Computed values

* Ta2MoCo (Fm-3m): PBE density of states within about 0.2 eV of the Fermi level 0.688 states/eV per atom, mean Fermi velocity 3.485 10⁵ m/s, spin polarisation near the Fermi level 47.92 %, largest spin moment on one atom 0.991 μB, shear modulus (Hill average) 92.52 GPa, Young's modulus (Hill average) 243.2 GPa
* BaMg2Tl (Fm-3m, #225): PBEsol formation energy -0.15 eV per atom
* chalcopyrite MgSiN2: PBEsol formation energy -1.28 eV per atom
* bixbyite In2O3, neutral H interstitial (H_i), 40-atom simulation cell: PBEsol computed widest gap near the Fermi level 0.922 eV, computed gap between filled and empty levels 0.000 eV; vs experiment: undoped In2O3 (Ia-3): optical gap 3.7 eV (roughly, the onset of strong absorption, above a weak onset, at an unstated temperature)